Computed values

Crystal; Space group; Case; Theory; Remark; Result; measured
monoclinic Ca₂ScSbO₆; P2₁/c; -; hybrid DFT (HSE06); -; theoretical least direct gap 5.98 eV; -
tetragonal NaGaSn₂N₄; I4̄2m; -; DFT (r2SCAN); -; "density 5.69 g/cm³; energy above competing phases 116 meV/atom; cohesive energy 3.81 eV/atom"; -
Heusler Ni₂ZnGe; -; -; r2SCAN+rVV10; -; bulk modulus 184 GPa; -
hexagonal YbPdIn; P6̄2m; -; DFT (r2SCAN); -; energy of formation -0.83 eV/atom; -
AuInSe2; I-42m; -; hybrid DFT (HSE06); -; theoretical least direct gap 2.64 eV; -
monoclinic TlCr₃O₈; C2/m; -; r2SCAN+U; -; energy of formation -1.77 eV/atom; -
AlAsO4; I-4; temperature: 300; self-consistent phonons (a learned potential corrected by r2SCAN, on DFT's structure as the potential relaxed it when warm); -; "lowest static frequency in the superlattice at 300 K by SCPH in a potential corrected to r2SCAN 42 cm⁻¹; static frequency of the softest mode that doubles the cell at 300 K by SCPH in a potential corrected to r2SCAN 42 cm⁻¹; static frequency of the lowest optical mode at Γ at 300 K by SCPH in a potential corrected to r2SCAN 142 cm⁻¹; static frequency of the lowest optical mode at Γ, if it's polar, at 300 K by SCPH in a potential corrected to r2SCAN 142 cm⁻¹; anharmonicity σ, with zero-point motion, at 300 K by SCPH in a potential corrected to r2SCAN 0.22; vibrational free energy at 300 K by SCPH in a potential corrected to r2SCAN 61.3 meV per atom"; -
rhombohedral RbErS₂; R3̄m; -; G0W0@r2SCAN; 4f levels left out; "least direct gap by G0W0 from r2SCAN 4.86 eV; excess of the least direct gap over the band gap by G0W0 from r2SCAN 0.77 eV"; -
monoclinic SiC₄H₈Br₄; P2₁/m; -; hybrid DFT (HSE06); -; theoretical least direct gap 5.48 eV; -
orthorhombic LaAsSe₃; Pna2₁; -; DFT (r2SCAN); -; bulk modulus 43 GPa; -
Zn2OS; I-42d; -; the RPA on a second structure type (on r2SCAN's orbitals); -; "relative energy of the α-NaFeO2-type form by the RPA 282 meV per atom; absolute RPA energy difference from the α-NaFeO2-type form 282 meV per atom"; -
orthorhombic CrO(PO₄); Pnma; -; r2SCAN+U+rVV10; -; net moment 0.00 μB/atom; -
beta-Sr₂CrO₄; -; -; hybrid DFT (HSE06); -; mean altermagnetic splitting in HSE06 0.0008 eV; -
orthorhombic Pt₅In₂Al; Pbam; -; DFT (r2SCAN); -; volume 16.2 Å³/atom; -
elpasolite (K₂NaAlF₆); -; -; DFT (r2SCAN); -; volume 13.2 Å³/atom; volume = 13.36 Å³/atom (diffraction)
Os2Sn3; P-4c2; -; hybrid DFT (HSE06); -; theoretical band gap 0.60 eV; -
rhombohedral Zn₅Se₄S; R3m; -; Slack's formula on r2SCAN+D3's elastic constants; -; lattice thermal conductivity at 300 K by Slack's formula 3.1 W/(m K); -
monoclinic Ni₄Au₂Si₇(1 0 0) surface; C2/m; non-spin-polarized; DFT (r2SCAN); -; surface energy 1.46 J/m2; -
Li6Pd2Si; R-3m; (22-43) surface; DFT (r2SCAN); -; surface energy 0.86 J/m2; -
orthorhombic Y₃Cu₂; Cmmm; -; DFT (r2SCAN); -; energy of formation -0.16 eV/atom; -
chalcopyrite ZnSiSb₂(1 1 0) surface; -; -; r2SCAN+rVV10; -; surface energy 0.75 J/m2; -
triclinic Sr₁₆V₁₂O₃₉; P1; -; r2SCAN+U; the magnetic order is undecided; net moment 0.03 μB/atom; -
trigonal Ba₃FeNb₂O₉; P3̄m1; -; r2SCAN+U; -; "largest atomic moment 3.51 μB; magnetisation 0.00 T; lead of parallel spins over the best other order -2 meV per magnetic atom"; -
hexagonal YCo₂Ga₃; P6/mmm; temperature: 300; PET-OMat, anharmonic (SCPH), static frequency at 300 K, on a structure that the potential relaxed and DFT didn't; -; static frequency of the lowest optical mode at Γ at 300 K by SCPH in a learned potential 74 cm⁻¹; -